DFT results

Ca4BiSe2I in I4/mmm | r²SCAN | static relative permittivity 16.5
AuAgCu in I4mm | EAM (force field) | elastic constant C44 58.74 GPa | Poisson's ratio (Hill) 0.368 | polycrystalline longitudinal elastic wave velocity vl 3.724 km s⁻¹ | transverse wave speed cT in a polycrystalline solid 1.700 km s⁻¹ | Debye temperature (elastic) 229.2 K
La6AsP3Se2 in C2 | PET-OMat-S (machine-learned potential) | lowest zone-center optical phonon frequency (negative if imaginary) 85.67 cm⁻¹
ScAgTe2 in R3m | GGA-PBEsol | volume per atom 28.1 Å^3/atom
Ga2AlAsSb2 in P3m1 | LAK | DOS within ~0.2 eV of EF 0.020 states/eV per atom
PtAuAgZn in P4mm | GGA-PBEsol | Debye temperature (elastic) 235.2 K
Rb2AuAgSe2 in C2/m | DD-r2SCANH | theoretical band gap 3.26 eV
LaCuO3 in R-3c, -1.5% biaxial strain in the (10-10) plane, other dimensions held | PET-OMAD-S (machine-learned potential) | energy relative to the unstrained structure 5.504 meV per atom | average in-plane stress (tensile positive) -5.399 GPa
normal spinel MgAl2O4, +1.6% uniaxial strain along [110] | HSE12s | theoretical band gap 7.45 eV
anhydrite (CaSO4) in Cmcm, +0.8% uniaxial strain along [100] | GGA-PBEsol (remark: without LO-TO splitting) | ω_max(Γ) 1124 cm⁻¹ [lab value: unstrained CaSO4 (Cmcm): highest zone-centre phonon = 1160 cm⁻¹ (Raman)]
Ta6NiPt3 in Amm2, -0.75% biaxial strain in the (100) plane | EAM (force field) | lowest zone-center optical phonon frequency (negative if imaginary) 38.97 cm⁻¹
NbV3C4 in Pmmm | HSE | DOS within ~0.2 eV of EF 0.380 states/eV per atom